## Dy1 Ga1 Sn1 (Cmcm, No. 63)
r²SCAN results
remark: 4f moments left out
magnetic moment: 0.00 μB/atom

## Ba4 P4 Pt3 Si16 (P-43n, No. 218)
r²SCAN+rVV10 results
density ρ: 5.23 g cm⁻³
energy relative to the most stable decomposition products: 82 meV per atom
cohesive energy of the solid: 4.89 eV per atom

## Nb1 O6 Ti1 V1 (P2$_1$, No. 4)
r²SCAN results
density ρ: 4.89 g cm⁻³
energy relative to the most stable decomposition products: 9 meV per atom
cohesive energy of the solid: 6.61 eV per atom

## scandium monocarbide (P-62m, No. 189)
r²SCAN results
modulus of rigidity (G): 105 GPa
tensile modulus: 259 GPa

## Ir4 Sb9 Sn3 Y1 (P1, No. 1)
r²SCAN results
ΔE$_f$: -0.43 eV per atom

## In4 Nb1 (Im-3m, No. 229)
r²SCAN results
ΔE$_f$: -0.01 eV per atom

## Ti2NbC2N (P63/mmc)
GGA-PBEsol results
ΔE$_f$: -1.18 eV per atom

## CsRhTe2 (P63/mmc), (10-10) surface
r²SCAN+rVV10 results
surface energy: 0.52 J/m²

## W2SiS6 (P-3m1), temperature: 300
r²SCAN+rVV10 results
lattice thermal conductivity κ$_L$ in the c direction at 300 K from the phonon BTE with the r2SCAN functional: 0.99 W/m-K

## Ag7TlSe (P4/nmm)
r²SCAN+rVV10 results
ΔE$_f$: -0.09 eV per atom

## ordered W$_{0.75}$Mo$_{0.25}$ (111) (Pm-3n, No. 223)
r²SCAN+rVV10 results
surface energy: 4.10 J/m²

## Cl1 I1 Sn1 (Pnma, No. 62)
r²SCAN results
maximum eigenvalue of the hole effective-mass tensor: 3.30 m₀
VB1–VB2 splitting at the VBM: 0.10 eV
smallest separation ΔE$_{min}$ to the next band for near-edge hole states: 0.00 eV
magnitude of the exchange splitting of the valence band edge: 0.00 eV

## H2 N6 Zr7 (R-3m, No. 166)
r²SCAN results
r2SCAN-calculated λ × mean-squared phonon energy: 702 meV²
ω$_{log}$ (r2SCAN): 31.0 meV

## B2 Be1 C2 (Pmmn, No. 59)
r²SCAN results
TD-DFT reflectivity R at λ = 58.4 nm: 29.8 %
TD-DFT reflectivity R at λ = 30.4 nm: 1.16 %
TD-DFT optical penetration depth δ$_p$ at λ = 58.4 nm: 7.4 nm
TD-DFT optical penetration depth δ$_p$ at λ = 30.4 nm: 45.2 nm

## Co1 Ru1 Si2 (P2$_1$, No. 4)
r²SCAN results
modulus of rigidity (G): 121 GPa
tensile modulus: 306 GPa

## ZnPt3O7 (R-3), element: Zn
r²SCAN results
principal EFG component V$_{zz}$ at Zn: 2.30 10²¹ V/m²
zinc quadrupole asymmetry parameter: 0.00
C$_Q$(⁶⁷Zn): 6.78 MHz
highest ⁶⁷Zn NQR transition frequency ν$_{NQR}$: 2.03 MHz

## Ni1 Th1 Zn12 (Fm-3c, No. 226)
DFT-LDA results
theoretical band gap: 0.00 eV

## O5 Sb1 Ta1 (Cc, No. 9)
HSE results
theoretical band gap: 4.19 eV

## Li2 O3 V1 (10-1) (C2/m, No. 12)
r²SCAN results
surface energy: 0.72 J/m²

## HfSnO4 (P2/c)
a fit to the RPA's screening (on r²SCAN's bands) results
inverse screening length: 1.46 Å⁻¹

## titanium(IV) oxide (C2/m, No. 12)
r²SCAN results
atomic volume: 12.8 Å3/atom
measured: TiO2 (P42/mnm): volume 10.41 Å³/atom (diffraction)

## Hg2 Mg1 (111) (I4/mmm, No. 139)
r²SCAN results
surface energy: 0.51 J/m²

## Cu2 Mo1 O4 (P2/c, No. 13), temperature: 300
Boltzmann equation in PET-MAD, on a structure that the potential relaxed and DFT didn't results
fractional contribution of the wave-like channel to κ$_{ph}$ at T = 300 K from the BTE using a machine-learning potential (MLP): 10.52 %
fraction of the scattering of heat-carrying phonons arising from four-phonon (4ph) processes at 300 K in a Boltzmann transport calculation with a machine learning interatomic potential (MLIP): 16.1 %
phonon mean free path at which the normalized cumulative κ$_L$ reaches 0.5 (BTE with an MLFF, T = 300 K): 8.6 nm
phonon thermal conductivity along a at 300 K from the BTE with MLIP force constants: 5.70 W/m-K
lattice thermal conductivity along the b axis at 300 K from the Boltzmann transport equation with a machine-learning potential: 0.72 W/m-K
MLIP-based BTE lattice thermal conductivity along c at 300 K: 1.84 W/m-K

## RuPdAs6 (Pn-3)
r²SCAN results
density ρ: 6.98 g cm⁻³
energy relative to the most stable decomposition products: -33 meV per atom
cohesive energy of the solid: 3.78 eV per atom
DOS(E$_F$): 0.02 per eV per atom

## Nb2 O3 Ta1 (001) (P4/mmm, No. 123)
r²SCAN results
surface energy: 1.67 J/m²

## Ge2 O6 Ti1 (P4$_2$/mnm, No. 136), temperature: 300
Boltzmann equation in PET-MAD, on a structure that the potential relaxed and DFT didn't results
fractional contribution of the wave-like channel to κ$_{ph}$ at T = 300 K from the BTE using a machine-learning potential (MLP): 3.79 %
fraction of the scattering of heat-carrying phonons arising from four-phonon (4ph) processes at 300 K in a Boltzmann transport calculation with a machine learning interatomic potential (MLIP): 4.2 %
phonon mean free path at which the normalized cumulative κ$_L$ reaches 0.5 (BTE with an MLFF, T = 300 K): 49.7 nm
phonon thermal conductivity along a at 300 K from the BTE with MLIP force constants: 17.70 W/m-K
lattice thermal conductivity along the b axis at 300 K from the Boltzmann transport equation with a machine-learning potential: 17.70 W/m-K
MLIP-based BTE lattice thermal conductivity along c at 300 K: 23.63 W/m-K

## wurtsalt ZnZrN2 (P3m1), temperature: 300, grain: 20
r²SCAN results
lattice thermal conductivity κ$_L$ in the c direction at 300 K from the phonon BTE with the r2SCAN functional: 7.02 W/m-K

## Sr3YO4 (C2/m)
r²SCAN+rVV10 results
modulus of rigidity (G): 71 GPa
tensile modulus: 175 GPa

## Fe1 O16 Pt12 (Fm-3, No. 202)
r²SCAN+U results
ΔE$_f$: -0.72 eV per atom

## Au1 Ba3 Ir1 Ra3 (R3, No. 146)
r²SCAN results
modulus of rigidity (G): 5 GPa
tensile modulus: 13 GPa

## Zn1 Zr3 (Pm-3n, No. 223), spin-orbit: if heavy
r²SCAN with the coupling to phonons results
γ (r2SCAN, with SOC correction if any): 19.55 mJ/(mol K²)

## AlGaTc2Si2 (#99)
r²SCAN results
atomic volume: 13.4 Å3/atom